When Cr2TaNbC4 [R3m, #160] (R3m atomic arrangement with 20% mixed pairs) is calculated with r2SCAN meta-GGA, the density is 8.714 g/cm³ and the mean distance to the nearest neighbour is 2.147 Å.
When Cs2NiBrCl5 [I4mm, #107] ((001) in-plane biaxial strain of +1.2%) is calculated with HSE06 hybrid DFT, the computed band gap is 1.74 eV.
We ran TASK on ThSi2-type BaGe2 and found that its density of states within about 0.2 eV of the Fermi level is 0.328 states/eV per atom.
We ran SevenNet-l3i5 (machine-learned potential) on Nb2Ru [I4/mcm, #140] and found that its lowest optical phonon at the zone centre (negative if imaginary) is 61.98 cm⁻¹.
When Mn2Rh3Ge [P-3m1] (at 9 GPa) is calculated with r2SCAN meta-GGA, the magnetic moment is 1.51 μB/atom.
We ran r2SCAN meta-GGA on Ca2VO4 [Pbam, #55] (without spin polarization) and found that its volume is 11.9 Å³/atom.
We ran r2SCAN+D4 on alpha-Na2UO4 ([010]–[100] shear strain: +4.5%) and found that its computed smallest direct gap is 2.138 eV.
We ran r2SCAN+D3(BJ) on TaZr2S2Se4 [P3m1] and found that its formation energy is -1.28 eV/atom.
We ran MVS on BiNbO4 [Cmc2_1, #36] (remark: doubtful) and found that its electron effective mass is 1.01 m_e.
When CuNiCo2O4 [P2/m, #10] is calculated with DFT (PBEsol), the computed band gap is 0.00 eV.
When Hf3MoS5Te3 [P3m1, #156] is calculated with optB88-vdW, the volume is 24.5 Å³/atom.
When P2Te3 [C2/m] is calculated with DFT-LDA, the formation energy is 0.12 eV/atom.
When Hf2Ge [I4/mcm, #140] (+1.5% uniaxial strain parallel to [110]) is calculated with HSE06 hybrid DFT, the computed band gap is 0.00 eV. In experiments on unstrained Hf2Ge (I4/mcm), the band gap is 0 eV (metallic, no gap).
We ran DFT (PBEsol) on CdHgSSe [Ima2] (+3% biaxial strain in the (001) plane) and found that its energy relative to the unstrained cell is 5.646 meV/atom and its mean in-plane stress, positive in tension is 1.149 GPa.
When Al4SnSiTe2 [I-4, #82] ((001) in-plane biaxial strain of -1%) is calculated with r2SCAN meta-GGA, the volume is 28.0 Å³/atom.
When CH8N4O4S [P-1, #2] is calculated with vdW-DF2 (remark: doubtful), the hole mass (harmonic mean over directions) is 6.948 m_e.